Computed values

crystal, symmetry, functional, volume [Å³ per atom], experiment
Au1 La1 O4 Ru1, Pbam, r2SCAN, 14, -
K1 Sb1 Sn1, P63mc, r2SCAN, 37, volume 35.89 Å³/atom (diffraction)